{"compound": "KTlCl2", "space_group": "R3m", "method": "r²SCAN", "volume per atom [Å^3/atom]": 32.1}
{"compound": "ordered TiS1.5Se0.5", "space_group": "Pm", "method": "rev-vdW-DF2", "volume per atom [Å^3/atom]": 19.5}
{"compound": "Ni4Al", "space_group": "I4/m", "method": "r²SCAN+rVV10", "volume per atom [Å^3/atom]": 10.8}
{"compound": "Sc2Mn2SiGe", "space_group": "Pmn2_1", "method": "MACE-MPA-0 (machine-learned potential)", "remark": "not the ground state", "volume per atom [Å^3/atom]": 16.3}
{"compound": "GaAlS3", "space_group": "Pnma", "method": "HSE06", "volume per atom [Å^3/atom]": 21.0}
{"compound": "Ti3Mo", "space_group": "Imma", "method": "PET-OMAD-S (machine-learned potential)", "volume per atom [Å^3/atom]": 15.8}
{"compound": "BaSrSn3O8", "space_group": "Cm", "method": "N12", "volume per atom [Å^3/atom]": 15.4}
{"compound": "AgZn2Ga", "space_group": "R3m", "method": "PBEsol", "volume per atom [Å^3/atom]": 15.6}
{"compound": "AgIrTe2", "space_group": "R-3m", "method": "MACE-MPA-0 (machine-learned potential)", "volume per atom [Å^3/atom]": 27.9}
{"compound": "Sr4Ni4Sn2Si3Ge3", "space_group": "Cm", "method": "r²SCAN", "volume per atom [Å^3/atom]": 20.3}
{"compound": "Ga6AlInAs6Sb2", "space_group": "Pm", "method": "r²SCAN", "volume per atom [Å^3/atom]": 24.9}
{"compound": "TiNi5", "space_group": "F-43m", "method": "r²SCAN+rVV10", "volume per atom [Å^3/atom]": 11.3}
{"compound": "Ca6IrAg5", "space_group": "Cmmm", "method": "r²SCAN+D3(BJ)-ATM", "volume per atom [Å^3/atom]": 23.4}
{"compound": "Rh4P4Se3S", "space_group": "R3", "method": "BEEF-vdW", "volume per atom [Å^3/atom]": 16.7}
{"compound": "LaY6LuSi8", "space_group": "Cm", "method": "PET-OMat-S (machine-learned potential)", "volume per atom [Å^3/atom]": 22.1}
{"compound": "Sn5HgSe6", "space_group": "C2/m", "method": "PET-OMat-S (machine-learned potential)", "volume per atom [Å^3/atom]": 27.3}
{"compound": "Mg6PtAg2", "space_group": "P-3m1", "method": "EAM (force field)", "volume per atom [Å^3/atom]": 20.1}
{"compound": "YScAg4", "space_group": "Cmmm", "method": "PBEsol", "volume per atom [Å^3/atom]": 19.3}
{"compound": "SnO", "space_group": "Pca2_1", "method": "rVV10", "volume per atom [Å^3/atom]": 20.2, "measured": "SnO (P4/nmm): volume 17.48 Å³/atom (diffraction)"}
{"compound": "Ba3La3AsP2Se3", "space_group": "Cm", "method": "r²SCAN", "volume per atom [Å^3/atom]": 32.5}
{"compound": "Ba4Ag2O", "space_group": "P21/m", "method": "SevenNet-0 (machine-learned potential)", "volume per atom [Å^3/atom]": 43.2}
{"compound": "LuLi5", "space_group": "C2/m", "method": "r²SCAN", "volume per atom [Å^3/atom]": 22.0}
{"compound": "MgHgZn2Te4", "space_group": "Fmm2", "method": "r²SCAN", "volume per atom [Å^3/atom]": 31.5}
{"compound": "PtCo3Al4", "space_group": "P4/mmm", "method": "r²SCAN", "volume per atom [Å^3/atom]": 12.0}